Simulation summary

GeH₂F₂ [C2/m] was studied in r2SCAN+rVV10 (remark: doubtful), where its hole conductivity effective mass (directional harmonic mean) equals 2.286 mₑ.

lead hafnium tin oxide (Pb₂HfSnO₆) [Fm3̄m] was studied in GW (G₀W₀@HSE06), where its calculated band gap E_g equals 3.47 eV.

Within DFT (r2SCAN), In₂AlP₂As [P3m1] (-1.6% biaxial strain parallel to (0001)) is found to have a conduction-band effective mass of 0.10 mₑ.

BaAuSeF [P4/nmm] was studied in hybrid DFT (HSE06) (remark: doubtful: it includes the strain energy of another functional's geometry), where its formation energy per atom equals -2.06 eV per atom.

Within PET-OMat-S (machine-learned potential), ordered Pt₂Si₀.₅Ge₀.₅ [Pmn2₁] is found to have a volume per atom of 15.6 Å³/atom.

MgCd₅S₅Se [P3m1] was studied in DFT (r2SCAN), where its calculated smallest direct gap equals 1.375 eV.

Pb₄GeS₂Se₃ [R3̄m] was studied in hybrid DFT (HSE06), where its volume per atom equals 26.8 Å³/atom.

RbTaP₂O₈ [C2/m] was studied in DFT (PBEsol) (remark: doubtful), where its hole conductivity effective mass (directional harmonic mean) equals 3.277 mₑ.

Within DFT (r2SCAN), TiCu₂Al intermetallic [P6₃/mmc] (-1.5% biaxial strain parallel to (0001)) is found to have a DOS within ~0.2 eV of E_F of 0.422 states/eV per atom, a strain energy of 6.964 meV per atom and a ⟨σ_∥⟩ (tension positive) of -4.977 GPa.

CoPt6Pd5 [Cmmm] (on the lattice of CoPt6Ni5) was studied in DFT (PBEsol), where its DOS within ~0.4 eV of E_F equals 1.276 states/eV per atom, its spin polarisation of the electronic states near the Fermi level equals -13.88 % and its max. atomic spin moment m_s equals 1.832 Bohr magnetons.

Within MS1, TaGeNi₁₂Ga₂ [I4/mmm] is found to have a DOS within ~0.4 eV of E_F of 0.705 states/eV per atom.

Within r2SCAN-L, Cu2ZnI4 [Fmm2] is found to have a hole conductivity effective mass (directional harmonic mean) of 0.733 mₑ.

Sc₅SiS₄ [I4/m] was studied in HISS, where its calculated band gap E_g equals 0.00 eV.

Within DFT (PBEsol), CuInSn intermetallic [F4̄3m] is found to have a volume per atom of 21.0 Å³/atom.

Within MACE-MPA-0 (machine-learned potential), Heusler-type trimanganese silicide (uniaxial strain ε = -1% along [111]) is found to have a volume per atom of 10.8 Å³/atom. Experimentally, unstrained Mn3Si (Fm-3m) has a volume of 11.67 Å³/atom (diffraction).

Within DFT (PBEsol), LiSrH3 [Pm-3m] (on the lattice of LiBaH3) (remark: without LO-TO splitting) is found to have a top zone-centre optical mode of 945 cm-1.

Within HSE06+BSE, strontium peroxide (SrO₂) [Pnma] (+0.5% biaxial strain parallel to (010)) is found to have a binding energy of the lowest zero-momentum exciton of 2.740 eV.

ordered In₀.₂₅Al₀.₇₅Sb₀.₅As₀.₅ [R3m] (-1.5% biaxial strain parallel to (0001)) was studied in r2SCANh, where its calculated band gap E_g equals 0.59 eV.

SbAlI₆ [C2/m] was studied in rev-vdW-DF2, where its formation energy per atom equals -0.81 eV per atom.

Cu6InO8 [Fm-3m] was studied in DFT (PBEsol) (remark: doubtful: two programs disagree under PBEsol), where its formation energy per atom equals -0.81 eV per atom.

Within DFT (r2SCAN), ordered Cs₀.₅Rb₀.₅MgBi [P4mm] (remark: without LO-TO splitting) is found to have a top zone-centre optical mode of 242 cm-1.

ordered Ti₄Si₀.₅Ge₀.₅C₂S [Imm2] (under an applied pressure of 8 GPa) was studied in DFT (r2SCAN), where its volume per atom equals 12.3 Å³/atom.

Co₃Au₃Sn₂ intermetallic [Pm] (under uniaxial strain of +2% in the [010] direction, other dimensions fixed) was studied in DFT (r2SCAN), where its DOS within ~0.4 eV of E_F equals 0.562 states/eV per atom and its max. atomic spin moment m_s equals 1.735 Bohr magnetons.

Ru₃Ni intermetallic [P6₃/mmc] (under an applied pressure of 8 GPa) was studied in PBEsol+DMFT, where its long-time d-shell moment in the paramagnet (maximum over sites) equals 0.148 Bohr magnetons, its maximum instantaneous local moment of a d shell equals 1.573 Bohr magnetons and its quasiparticle mass enhancement equals 1.298.

Within HSEsol+SOC, NbW4PtAl2 [Pm] is found to have a volume per atom of 15.3 Å³/atom.

Within SevenNet-l3i5 (machine-learned potential), ordered Zr₀.₅Ti₀.₅S [Pmma] is found to have a volume per atom of 16.5 Å³/atom.

gold tin antimonide (AuSn₄Sb) [R3̄m] was studied in HLE17, where its calculated band gap E_g equals 0.00 eV.

Within PBE+U, strontium iron titanium oxide (Sr₂Fe₂Ti₄O₁₃) [C2/m] is found to have a formation energy per atom of -3.08 eV per atom.

Within DFT (PBEsol), Ag₂CdSiSeTe₃ [Cm] (P1 ordered phase, 50% dissimilar pairs) (remark: doubtful: the differences between the cells may be largely numerical noise or rounding) is found to have an E − E(Cm order, 50% unlike pairs) of 0.108 meV per atom.

Within DFT (r2SCAN), KPF6 [R-3] (+1.8% shear strain between [0001] and [11-20]) is found to have a mean nearest-neighbor separation of 1.771 Å, a shortest F–neighbor distance in the first coordination shell of 1.617 Å and a longest F–neighbour distance in the first coordination sphere of 1.618 Å.

LaNiO6Br [P312] was studied in hybrid DFT (HSE06) (remark: not the ground state; doubtful: two programs disagree under PBEsol), where its formation energy per atom equals -1.10 eV per atom.

MoCu intermetallic [R3̄m] was studied in vdW-DF3-opt1, where its formation energy per atom equals 0.33 eV per atom.